First-principles data

Li2RuAl (F-43m) | PET-MAD-S 1.6 (machine-learned potential) | V/N 13.3 Å3/atom
cubic cadmium hafnate | PBEsol | V/N 13.4 Å3/atom
BiSb (P63/mmc) | PET-OMAD-S (machine-learned potential) | V/N 31.7 Å3/atom
Sr2GaVO6 (Fm-3m) | PBEsol | V/N 11.3 Å3/atom
ScInAlN3 (P3m1), (0001) plane strained biaxially by +1% | PET-OMat-S (machine-learned potential) | V/N 11.2 Å3/atom
magnesium antimonide (Pn-3m) | MACE-MPA-0 (machine-learned potential) | V/N 30.0 Å3/atom; vs experimental value: Mg3Sb2 (P-3m1): volume = 26.18 Å³/atom (diffraction)
ordered KTa0.5Nb0.5O3 (R3m) | PBE | V/N 13.2 Å3/atom
AuAlI4 (R-3m) | LDA | V/N 30.1 Å3/atom
Sr2ZrVS6 (P-3m1), at a pressure of 4.5 GPa | PBEsol | V/N 19.9 Å3/atom
ScCu2InO4 (C2/m), (100) plane strained biaxially by +3.6% | PBE+U | V/N 14.6 Å3/atom
Sc2AlN3 (C2/m) | WC | V/N 10.4 Å3/atom
Ge3Si (P3m1), +1.2% uniaxial strain along [1-100] | Tersoff (force field) | V/N 22.1 Å3/atom